Computed values

In experiments on ZnGeAs2 (I-42d), the volume is 22.40 Å³/atom (diffraction). With r²SCAN+D3(BJ), we obtain for chalcopyrite ZnGeAs2 a cell volume per atom of 22 A^3/atom. With r²SCAN+rVV10+SOC, we obtain for MoRh2Al (space group P4/mmm) a cell volume per atom of 14 A^3/atom. With DFT (r2SCAN), we obtain for RhTeS2 (space group C2/m) (+0.8% biaxial strain in the (001) plane) a cell volume per atom of 21 A^3/atom. With DFT (LDA), we obtain for Ni2Cu2InSn (space group I4mm) a cell volume per atom of 14 A^3/atom.